[MACE-MPA-0 (machine-learned potential)] InGaAlN₃ (Cm) (remark: without LO-TO splitting): highest zone-center phonon frequency = 679 cm-1
[DFT (PBEsol)] ZrVN₂ (R-3m): formation energy = -1.51 eV/atom
[DFT (PBE)] Cd₅ZnSSe₅ (Pm), uniaxial strain ε = +3.6% along [010]: calculated smallest direct gap = 0.479 eV
[GFN1-xTB (tight binding)] ordered Sn₀.₂Si₀.₈C (R3m), ε_biax = +1.5% in the (0001) plane: volume = 11.9 Å³/atom
[DFT (PBEsol)] GaAlO3 (R3c): energy relative to the R3 structure = -5.08 meV/atom
[DFT (PBEsol)] ZrNbN₂ (P-6m2), ε_biax = -0.5% in the (0001) plane (remark: without LO-TO splitting): highest zone-center phonon frequency = 653 cm-1
[mBJ] CaZn₂S₂Se (P3m1): hole mass (harmonic mean over directions) = 0.622 m_e
[HSE06@PBE] AsF₅ (arsenic(V) fluoride) (I4/m), pressurized to 2 GPa: calculated smallest direct gap = 6.235 eV
[SevenNet-0 (machine-learned potential)] NaHgAs (P4/nmm) (remark: doubtful: it relaxed to a cell whose proportions differ from the given one's by over 8%; without LO-TO splitting): highest zone-center phonon frequency = 169 cm-1
[DFT (PBEsol)] As3Fe2AlO9 (Cmmm): volume = 10.2 Å³/atom
[PBEsol+D3(BJ)+SOC] CuAu-ordered GaP₀.₅As₀.₅ (P-4m2): calculated band gap = 1.01 eV; vs lab value: GaP0.5As0.5 (alloy, F-43m): band gap 2.0 eV (300 K)
[DFT (PBEsol)] CoCuSn₂ (P-3m1), ε_biax = -0.8% in the (11-20) plane (remark: doubtful): mean in-plane stress, positive in tension = -1.333 GPa
[HSEsol] rock-salt indium mononitride (Fm-3m), with the lattice vectors of ScN: calculated band gap = 2.03 eV; vs lab value: unstrained InN (P63mc): band gap 0.7 eV (approximate)
[DFT (r2SCAN)] NaZn2 (P6/mmm) (remark: doubtful): mean Fermi velocity = 9.154 10⁵ m/s
[PBE+D3(BJ)] AlB₃P₄ (Imm2): volume = 16.8 Å³/atom
[MS2] In₃AlSbAs₃ (P3m1): volume = 28.2 Å³/atom